First-principles data

At the DFT-r2SCAN level, CaBC5 [Amm2, No. 38] shows a cell volume per atom of 10.8 A^3/atom.
At the DFT-r2SCAN level, Tl3Cu3Ta2S8 [C2, No. 5] shows a cell volume per atom of 25.1 A^3/atom.
According to DFT-r2SCAN, ordered Rb0.5Na0.5IO3 [P21/c, No. 14] has a theoretical density of 4.19 g/cc, a signed distance to the hull of all other phases (positive above) of 45 meV/atom and an E_coh per atom of 3.07 eV atom⁻¹.
At the r²SCAN+rVV10, from the Fermi surface level, LuRhIr2B2 [Cmmm, No. 65] shows a mean plasma energy ħω_p of 4.46 eV.
According to r²SCAN+rVV10, SrIrSi [P4/nmm] has a theoretical density of 7.16 g/cc, a signed distance to the hull of all other phases (positive above) of -10 meV/atom, an E_coh per atom of 5.59 eV atom⁻¹ and a density of states at the Fermi level of 0.44 per eV per atom.
According to DFT-r2SCAN, NbNiSn [P63mc] has a theoretical density of 8.87 g/cc, a signed distance to the hull of all other phases (positive above) of 83 meV/atom, an E_coh per atom of 4.99 eV atom⁻¹ and a density of states at the Fermi level of 0.42 per eV per atom.
According to r²SCAN+rVV10, KWO2N [Pbcm, No. 57] has a formation energy per atom of -1.78 eV atom⁻¹.
At the DFT-r2SCAN level, ordered W0.5Mo0.5B [I41md, No. 109] shows a theoretical electronic band gap of 0.00 eV.
According to r²SCAN+rVV10, Pb3Sb2Te6 [P2/m, No. 10] has a net magnetization of 0.00 μB/atom.
According to DFT-PBEsol, UScC2 [R-3m, No. 166] (wavelength: 633, thickness: 10) has an average C_abs/V of a small sphere in water (λ = 400–700 nm) of 12.2 μm² per μm³, an average C_abs/V of a small sphere in water (λ = 700–1350 nm) of 5.8 μm² per μm³ and an average interband ε_2 from 800 to 2500 nm of 17.6.
At the DFT-PBEsol level, YAlSi [Cmcm] shows a net magnetization of 0.00 μB/atom.
According to DFT-r2SCAN, CsKSe3 [Cmc21, No. 36] has a high-frequency dielectric constant of 4.95.
At the r²SCAN+rVV10 level, CrO2F2 [P-421m, No. 113] shows a formation energy per atom of -2.04 eV atom⁻¹.
According to DFT-HSE06, K2ThO3 [C2/m, No. 12] has a theoretical electronic band gap of 5.27 eV.
According to DFT-r2SCAN, Mg3Ti5C2O4 [P3m1] has a cell volume per atom of 10.9 A^3/atom.
According to G0W0 with spin-orbit coupling, KGaCr2O8 [C2/m, No. 12] has a theoretical electronic band gap of 4.61 eV.
At the DFT-HSE06 level, Ba2As2O7 [C2, No. 5] shows a theoretical electronic band gap of 5.50 eV.
At the DFT-r2SCAN level, Nb3P2Se5 [I4mm, No. 107] shows a net magnetization of 0.00 μB/atom.
At the DFT-r2SCAN level, LiCaP [Pnma, No. 62] shows a net magnetization of 0.00 μB/atom.
At the r²SCAN+rVV10 level, BiO(IO3) [Pca21, No. 29] shows a theoretical density of 7.52 g/cc, a signed distance to the hull of all other phases (positive above) of -45 meV/atom and an E_coh per atom of 3.43 eV atom⁻¹.
At the PET-OMat, Reuss's bound at 300 K (on a structure that the potential relaxed and DFT didn't) level, W2ReSi2 [P4/mbm] shows a MLIP-predicted bulk modulus (Reuss average) at 300 K of 228 GPa.
When Bi2Te2S (R-3m) is measured, the volume is 32.48 Å³/atom (diffraction). At the HSE06+D3 level, Bi2Te2S [R-3m, No. 166] shows a cell volume per atom of 29.5 A^3/atom.
According to DFT-r2SCAN, rock-salt ScBi has a minimum over directions of the r2SCAN phonon-limited resistivity ρ at 300 K of 19.58 μΩ·cm, a resistivity anisotropy ρ_max/ρ_min (r2SCAN) of 1, a resistivity due to phonon scattering at 77 K, calculated with Ziman's formula of 2.97 μΩ·cm, a r2SCAN phonon-limited TCR at 300 K of 0.364 % per K, a r2SCAN Drude scattering time τ at 300 K of 40.7 fs and a ħω_p (r²SCAN) of 2.48 eV.
At the r²SCAN+rVV10 with independent particles and HSE06's gap, where absorption reaches 1 per μm level, CsSnF3 [Pm-3m, No. 221] shows a photon energy at α = 1 × 10⁴ cm⁻¹ of 2.21 eV.
According to r²SCAN+rVV10, Zr2Ni2InSb [P-4m2, No. 115] has a theoretical density of 7.88 g/cc, a signed distance to the hull of all other phases (positive above) of -107 meV/atom and an E_coh per atom of 5.25 eV atom⁻¹.
At the DFT-r2SCAN level, BaPb2F6 [I4/mmm, No. 139] shows a formation energy per atom of -3.09 eV atom⁻¹.
At the r²SCAN+rVV10 level, ilmenite CdSnO3 [R-3, No. 148] shows a net magnetization of 0.00 μB/atom.
According to DFT (LDA), CoTe2 [Pnnm, No. 58] has a net magnetization of 0.00 μB/atom.
According to DFT-r2SCAN, InGaS3 [R3m, No. 160] has an average electron effective mass of 0.21 m0.
According to DD-r²SCANH with spin-orbit coupling, ordered LiSr0.75Ca0.25As [P63mc, No. 186] has an energy by which the lowest direct gap exceeds the band gap with the DD-r2SCANH functional of 0.00 eV.
At the DFT-r2SCAN level, GeSiON2 [Cm, No. 8] shows a theoretical electronic band gap of 4.20 eV.
At the r²SCAN+rVV10 level, KCuAl2Se4 [Ama2] shows a theoretical density of 3.82 g/cc, a signed distance to the hull of all other phases (positive above) of 62 meV/atom and an E_coh per atom of 3.90 eV atom⁻¹.